Simulation summary

TiWCN in P3m1, #156, uniaxial [0001] strain of -1%
functional: DFT-PBEsol
average volume per atom: 10 A^3/atom

CoPtNi2Si4 in Pm, #6
functional: DFT-PBEsol
average volume per atom: 12 A^3/atom

Hf3SiCN3 in P4mm, #99
functional: DFT (r2SCAN)
average volume per atom: 11 A^3/atom

Cu2TlSe2 in I4/mmm
functional: BLYP
average volume per atom: 25 A^3/atom

rhombohedral barium titanate, uniaxial [1-100] strain of -2.4%
functional: DFT-PBE
average volume per atom: 13 A^3/atom
measured: unstrained BaTiO3 (R3m): volume 12.85 Å³/atom (diffraction)

Pb3ZrTi2O9 in Pmm2, +1% biaxial strain in the (010) plane
functional: DFT (LDA)
average volume per atom: 13 A^3/atom

Li2PdIn in F-43m, #216, uniaxial [111] strain of -1%
functional: DFT-PBE
average volume per atom: 16 A^3/atom

sinoite (disilicon dinitride oxide)
functional: PET-OMat-S+D3(BJ) (machine-learned potential)
average volume per atom: 12 A^3/atom
measured: volume 11.81 Å³/atom (diffraction)

Mg3ZnO4 in C2/m, #12, C2/m configuration, 42% heteroatomic pairs
functional: rigid-ion Morse (force field)
average volume per atom: 9 A^3/atom

BeZnS2 in P3m1, #156
functional: MACE-MPA-0 (machine-learned potential)
average volume per atom: 17 A^3/atom

gallium in I-43d, #220, -0.5% isotropic strain within the (111) plane
functional: DFT (r2SCAN)
average volume per atom: 18 A^3/atom
measured: unstrained Ga (Cmcm): volume 18.68 Å³/atom (257 K, diffraction)

Sc2Ga2Al3N7 in Cm, #8
functional: PET-OMAD-S+D3(BJ) (machine-learned potential)
average volume per atom: 9 A^3/atom

AsNbS4 in P-6m2, #187
functional: PBE+D3(BJ)
average volume per atom: 19 A^3/atom

Al2BN3 in P63mc, #186
functional: SevenNet-l3i5 (machine-learned potential)
average volume per atom: 9 A^3/atom

WMoO6 in P4/mmm, #123, pressure: 12 GPa
functional: DFT (r2SCAN)
average volume per atom: 13 A^3/atom

Hf2GeSiO8 in I-4, +1.5% biaxial strain in the (110) plane
functional: MACE-MPA-0 (machine-learned potential)
average volume per atom: 10 A^3/atom

β-manganese dioxide in P42/mnm, #136
functional: DFT-PBE
average volume per atom: 9 A^3/atom
measured: volume 9.30 Å³/atom (diffraction)

Hf2Zr3C5 in R-3m, #166, uniaxial [1-100] strain of -0.5%
functional: PET-OMAD-S (machine-learned potential)
average volume per atom: 13 A^3/atom

GaAlO3 in R3c
functional: DFT-PBEsol
average volume per atom: 9 A^3/atom

Ga2PSb in P3m1, #156, pressure: 3 GPa
functional: DFT-PBEsol
average volume per atom: 23 A^3/atom

Ge2HfTiO6 in Fm-3m
functional: AM05
average volume per atom: 12 A^3/atom

Mn2NiP2O8 in P21/c, #14
functional: PBE+U
average volume per atom: 12 A^3/atom

NbAl2 in I4/mmm, at 9 GPa
functional: DFT (r2SCAN)
average volume per atom: 15 A^3/atom

CrGaO3 in R32, #155, +0.75% isotropic strain within the (0001) plane
functional: DFT-PBEsol
average volume per atom: 10 A^3/atom